Simulation summary

optB88-vdW run on WReSe4 [Cm, no. 8], ultrathin sheet, 2 layers finished: mean density of states in a window of roughly ±0.2 eV centred on EF = 0.393 states/eV per atom
MACE-MPA-0 (machine-learned potential) run on CaCd3C4O12 [P-1, no. 2] finished: V/N = 12.5 Å³/atom
HSE06 hybrid DFT run on wurtzite CdTe, (10-10) surface, 16.2 Å film finished: calculated bandgap = 1.85 eV; vs measured: CdTe (P63mc): band gap 1.47 eV (film, UV-Vis absorption)
rVV10 run on Ga4TeSe2S [Cm, no. 8] finished: hole conductivity effective mass (directional harmonic mean) = 0.234 m₀, GH = 17.17 GPa, Young's modulus (Voigt–Reuss–Hill average) = 43.30 GPa, maximum phonon frequency at Γ (simulation cell) = 290.8 cm⁻¹, excess enthalpy over a mechanical mixture of Cm Ga4Se3S and Cm Ga4Te3S = 11.79 meV/atom, Poisson's ratio (Voigt–Reuss–Hill average) = 0.261
r2SCAN meta-GGA run on LaSbTe [P4/nmm], neutral Sb vacancy, 24-atom cell, from the pure elements (remark: doubtful) finished: defect formation enthalpy ΔHf = 1.41 eV
RPBE run on β-Si3N4, (0001) surface, 7.3 Å film (remark: doubtful: it includes the strain energy of another functional's geometry) finished: surface energy per unit area = 2.50 J/m^2; vs measured: Si3N4 (phase not stated): mean surface energy 1.8 J/m² (clean powder)
DFT (PBEsol) run on GeSnSSe [R3m], neutral Se vacancy, 28-atom cell finished: average nearest-neighbor outward relaxation at the defect site = -0.009 Å, max. displacement of host atoms = 0.436 Å
DFT (PBE) run on NaLi3TiSe4 [P-43m] finished: enthalpy of formation = -1.21 eV per atom
DFT (PBEsol) run on Heusler TiAlRu2 (remark: doubtful) finished: mean density of states in a window of roughly ±0.4 eV centred on EF = 0.726 states/eV per atom
PBE+D3(BJ) run on Pd3P2S8 [P-3m1, no. 164], ultrathin sheet, 1 layer finished: ionization potential (IP) = 6.39 eV
DFT (PBEsol) run on MnFe2 [P-3m1], (10-10) surface, 6.8 Å film finished: average nearest-neighbour interatomic distance = 2.341 Å, film thickness measured between the outermost atomic centers = 5.728 Å, min. internuclear distance = 2.253 Å
r2SCAN meta-GGA run on Pb4CdTe5 [I4/m, no. 87] (remark: doubtful: the gap is so narrow that the bands may be inverted) finished: electron effective mass m* = 0.17 m₀
WC run on WMo3 [Cmmm, no. 65], (010) surface, 8.9 Å film (remark: doubtful: it includes the strain energy of another functional's geometry) finished: surface energy per unit area = 3.29 J/m^2
PET-OMat-S (machine-learned potential) run on Ga5PAs2Sb2 [R3m], (11-20) surface, 4.1 Å film finished: surface energy per unit area = 0.38 J/m^2
DFT-LDA run on Ge3Si3N8 [P-6], O substituting for N (next to 3 Ge), 12.5% O finished: calculated maximum gap around the Fermi energy = 2.051 eV, calculated HOMO-LUMO gap = 0.000 eV
revPBE run on GeSe, ultrathin sheet finished: CBM depth below vacuum = 3.19 eV